DFT results

hybrid DFT (HSE06) predicts that MnAlF<sub>5</sub> (Immm) has a net magnetic moment μ of 0.71 μB/atom. hybrid DFT (HSE06) predicts that MgBeGeSiAs<sub>4</sub> (I-4) has a cell volume per atom of 21.6 Å³/atom. DFT (PBEsol) predicts that Au4Ag2ZnCd (I4/mmm) has a near-Fermi-level density of states (DOS, window half-width ≈ 0.2 eV) of 0.287 states/eV per atom. r²SCAN+D3(BJ) predicts that Ba<sub>3</sub>BPO<sub>3</sub> (P6<sub>3</sub>/mmc) has a max. Γ phonon freq. (computed cell) of 1207 cm-1. WC gives PdPtS2 (I4122) a cell volume per atom of 18.5 Å³/atom. r²SCAN+D3(BJ)-ATM gives SrCa<sub>2</sub>As<sub>2</sub> (P-3m1) (+1.2% biaxial strain in the (0001) plane) a cell volume per atom of 30.4 Å³/atom. SCAN+rVV10 predicts that LiZrPtGa (F-43m) (+3% biaxial strain in the (001) plane) has a ΔE vs. the undeformed cell of 16.56 meV per atom and a mean in-plane stress (negative in compression) of 5.945 GPa. rVV10 predicts that Sn3STe2Se3 (P1) has a cell volume per atom of 28.3 Å³/atom. DFT (PBEsol) predicts that HfSeH<sub>2</sub> (I4mm) has a formation energy of -0.78 eV/atom. r²SCAN+D3(BJ)-ATM predicts that stannite-type Cu2HgSnTe4 (+2.25% (001) biaxial strain) has a cell volume per atom of 30.3 Å³/atom. BEEF-vdW predicts that Ta<sub>2</sub>Nb (I4/mmm) (remark: without LO-TO splitting) has a highest optical phonon frequency at Γ of 178 cm-1. DFT (PBEsol) gives MgZr<sub>2</sub>Ga (P4/mmm) a near-Fermi-level density of states (DOS, window half-width ≈ 0.2 eV) of 0.767 states/eV per atom, a G<sub>H</sub> of 45.96 GPa, a VRH-averaged elastic modulus E of 118.5 GPa, an elastic constant C<sub>11</sub> of 143.7 GPa, an elastic constant C<sub>12</sub> of 65.76 GPa and an elastic constant C<sub>13</sub> of 74.07 GPa. PBE0 gives ordered Mg<sub>0.25</sub>Zn<sub>0.75</sub>O (P3m1) a calculated lowest direct bandgap of 3.620 eV. Experiment gives Mg0.25Zn0.75O (alloy, P63mc) a band gap of 3.83 eV (film, optical absorption). DFT (r2SCAN) predicts that KYIn<sub>2</sub>I<sub>2</sub>Cl<sub>4</sub> (P1) has a formation energy of -1.71 eV/atom. AM05 gives ordered In<sub>0.8</sub>Al<sub>0.2</sub>P<sub>0.2</sub>Sb<sub>0.8</sub> (R3m) a formation energy of -0.06 eV/atom. HISS predicts that ZrSi<sub>2</sub>CGe<sub>2</sub> (Imm2) (+1.5% biaxial strain in the (100) plane) (remark: doubtful) has a ΔE vs. the undeformed cell of 7.014 meV per atom. r²SCAN+SOC predicts that LaInO<sub>3</sub> (P6<sub>3</sub>/mmc) (-2% uniaxial strain along [11-20]) has a ΔE vs. the undeformed cell of 2.710 meV per atom and a uniaxial stress (tension positive) of -2.762 GPa. hybrid DFT (HSE06) predicts that ordered Mg<sub>0.5</sub>Cd<sub>0.5</sub>O (Pmmn) (on the lattice of MgZnO2) has a calculated energy gap of 3.22 eV. DFT (PBEsol) predicts that Na<sub>2</sub>AsH (I4mm) (remark: doubtful) has an ε<sub>∞</sub> (isotropic average) of 5.615 and a n<sub>avg</sub> (long-wavelength limit, mean over directions) of 2.369. hybrid DFT (HSE06) gives Ge9Si (R3m) a cell volume per atom of 22.6 Å³/atom. DFT (PBEsol) gives MgInAlSe<sub>4</sub> (I-4) a K<sub>0</sub> of 31 GPa. HISS predicts that ZrTiNi2Ge4 (P4mm) (at 20 GPa) has a near-Fermi-level density of states (DOS, window half-width ≈ 0.2 eV) of 0.342 states/eV per atom. BEEF-vdW predicts that InGa<sub>2</sub>P<sub>2</sub>As (I-4m2) (+3.6% biaxial strain in the (001) plane, other dimensions held) has a ΔE vs. the undeformed cell of 24.45 meV per atom and a mean in-plane stress (negative in compression) of 4.268 GPa. PET-OMAD-S (machine-learned potential) predicts that KYIn2I6 (R3) has a G<sub>H</sub> of 2.57 GPa, a VRH-averaged elastic modulus E of 7.20 GPa, an elastic constant C<sub>11</sub> of 17.26 GPa, an elastic constant C<sub>12</sub> of 14.09 GPa, an elastic constant C<sub>13</sub> of 9.68 GPa and an elastic constant C<sub>33</sub> of 11.47 GPa.